Computed values

formula; symmetry; measured; theory; computed bandgap energy [eV]
HfCu4In; P-6m2; -; r²SCAN; 0.00
rhombohedral thallium magnesium chloride; R3̄; -; r2SCAN+rVV10; 4.03
rhombohedral ScGaN₂; R3m; -; HSE06+D3; 3.40
rhombohedral Ca₃Ni₈Pd; R3̄m; -; r²SCAN; 0.00
tetragonal BaCa(NO₃)₄; I4̄; -; DD-r2SCANH with spin-orbit coupling; 8.06
orthorhombic LuFe₂SiC; Cmcm; -; r²SCAN; 0.00
trigonal InAlWO₆; P312; -; HSE06; 3.71
Tl2OBr2Cl2; I4/mmm; -; r2SCAN+rVV10; 1.06
hexagonal boron nitride; P6₃/mmc; band gap 5.9 eV (hexagonal, direct); HSE06+D3; 4.86
ScNbO4; C2/m; ScNbO4 (monoclinic wolframite-type, P2/c): band gap 4.8 eV (powder, UV-vis diffuse reflectance); r²SCAN; 3.75
orthorhombic ZnBeTe₂; Pmc2₁; -; HSE06; 2.41
orthorhombic LiYO₂; Pnma; -; HSE06; 6.34